DFT results

Ga<sub>2</sub>CuTe<sub>4</sub> (P-42m) / PET-MAD-S 1.6 (machine-learned potential) / E<sub>form</sub> -0.33 eV atom⁻¹
hexagonal vanadium diboride, (0001) biaxial strain, ε = -1.6% / DFT (LDA) (remark: without LO-TO splitting) / maximum zone-center phonon frequency (no LO-TO splitting) 1013 cm-1
F (elemental fluorine) (R-3m), P = 2 GPa / SevenNet-0+D3(BJ) (machine-learned potential) / V/N 14.4 A^3/atom
PdNiSi<sub>2</sub> (P4mm) / MACE-MPA-0 (machine-learned potential) / V/N 12.9 A^3/atom
MoWPt4Si6 (Pm), -3% biaxial strain in the (001) plane, other dimensions held / DFT-r2SCAN / calculated bandgap energy 0.00 eV
In<sub>4</sub>Ti<sub>5</sub>Si (P4/mmm) / DFT-PBEsol / E<sub>form</sub> -0.30 eV atom⁻¹
WAs<sub>2</sub> (tungsten diarsenide) (I4/mcm) / SevenNet-l3i5 (machine-learned potential) / K<sub>0</sub> 159 GPa
MgAuY<sub>2</sub> (Fm-3m) / DFT-PBEsol / calculated bandgap energy 0.00 eV
Bi<sub>6</sub>O<sub>8</sub>Se (R-3) / DFT-HSE06 / absorption edge at α = 10 μm⁻¹ 3.288 eV / optical reflectance for 589 nm light 20.59 % / index of refraction at 589 nm 2.662 / Im(ñ) at 589 nm 0.000 / index of refraction at 193 nm 1.931 / Im(ñ) at 193 nm 1.647
Au<sub>3</sub>B<sub>2</sub> (Imma), with the lattice vectors of Ir<sub>3</sub>B<sub>2</sub> / DFT-PBEsol / DOS within ~0.2 eV of E<sub>F</sub> 0.343 states/eV per atom
CTe2 (R-3c) / r²SCAN+D3(BJ) / density 4.269 g/cm^3 / mean distance to the closest neighbouring atom 1.904 Å / lattice parameter a 13.09 Å / cell parameter along the c axis 16.81 Å / average distance from the Te site to its first coordination shell 1.904 Å
Au<sub>3</sub>Ag<sub>5</sub> (Amm2) / DFT-r2SCAN / V/N 17.4 A^3/atom
Bi<sub>3</sub>Ca<sub>8</sub>SbO<sub>2</sub> (Amm2) / SG4 / CBM effective mass 0.20 mₑ
MnLiAs (P4/nmm), (100) biaxial strain, ε = -0.5% / PET-OMat-S (machine-learned potential) / V/N 15.6 A^3/atom [observed: unstrained MnLiAs (P4/nmm): volume 18.72 Å³/atom (diffraction)]
Li<sub>2</sub>Se (dilithium selenide) (Pn-3m) / AM05 / CBM effective mass 0.35 mₑ
CoAuS<sub>2</sub> (P6<sub>3</sub>/mmc) / MACE-MPA-0 (machine-learned potential) / V/N 17.2 A^3/atom
PbAg2S2 (I41/amd) / HLE17 / directionally averaged hole effective mass (harmonic mean) 0.434 mₑ
Mg4Hf4Cu3AgCd4 (P-43m) / DFT-r2SCAN / E<sub>form</sub> -0.02 eV atom⁻¹
LiCdInSe3 (Cm) / DFT-r2SCAN (remark: doubtful) / directionally averaged hole effective mass (harmonic mean) 0.463 mₑ
RhPd<sub>3</sub>La<sub>4</sub> (P-1), (001) biaxial strain, ε = -1% / DFT-r2SCAN / DOS within ~0.4 eV of E<sub>F</sub> 0.686 states/eV per atom / strain energy 1.197 meV atom⁻¹ / half-trace of the in-plane stress tensor (compression negative) -0.835 GPa
CoIrFe<sub>4</sub>Si<sub>2</sub> (P-4m2) / BLYP / DOS within ~0.2 eV of E<sub>F</sub> 0.403 states/eV per atom / near-E<sub>F</sub> spin polarization 18.68 % / highest spin magnetic moment among all atomic sites 2.647 Bohr magnetons
Au<sub>6</sub>MnHf (C2/m), +3.6% [010] uniaxial strain / DFT-HSE06 / V/N 17.8 A^3/atom
ordered ZrRhSb<sub>0.25</sub>As<sub>0.75</sub> (P-43m), -2.25% [001] uniaxial strain / DFT-r2SCAN / calculated lowest direct band-gap energy E<sub>dir</sub> 1.335 eV
Pt<sub>2</sub>VS<sub>2</sub>Se<sub>4</sub> (P3m1), alternating spin-up and spin-down (10-10) planes / HSE06+D3(BJ) / highest spin magnetic moment among all atomic sites 1.640 Bohr magnetons
Ca<sub>4</sub>PSe<sub>2</sub>Cl (I4/mmm) / DFT-r2SCAN (remark: doubtful) / directionally averaged hole effective mass (harmonic mean) 0.692 mₑ
CSe2 (P42/mnm), at 4 GPa / DFT (LDA) / CBM effective mass 0.60 mₑ
Co<sub>2</sub>Y<sub>4</sub>Mg<sub>3</sub> (P2/m), -1.5% [100] uniaxial strain / DFT-PBEsol / DOS within ~0.2 eV of E<sub>F</sub> 0.914 states/eV per atom / strain energy 0.538 meV atom⁻¹ / axial stress under uniaxial loading (tensile positive) -0.490 GPa
Sr2TcO4 (I4/mmm) / DFT-PBEsol / E<sub>form</sub> -2.44 eV atom⁻¹
ordered RuSi<sub>0.5</sub>Ge<sub>0.5</sub> (P-3m1) / DFT-PBEsol / DOS within ~0.4 eV of E<sub>F</sub> 0.233 states/eV per atom
Ce<sub>4</sub>CuPt<sub>3</sub>In<sub>2</sub> (Amm2) / PET-OMat-S (machine-learned potential) / VRH shear modulus G 33.66 GPa / Young's modulus (Voigt–Reuss–Hill average) 89.14 GPa / Poisson's ratio (Voigt–Reuss–Hill average) 0.324 / speed of sound (longitudinal, polycrystalline) 3.541 km s⁻¹ / v<sub>t</sub> (polycrystal) 1.806 km s⁻¹ / θ<sub>D</sub>^el 211.3 K
HgZnSSe (R3m), -3% biaxial strain in the (0001) plane / DFT-PBEsol / V/N 22.9 A^3/atom
InLuSr<sub>2</sub>Te<sub>4</sub> (P2/m) / DFT-PBEsol / V/N 33.3 A^3/atom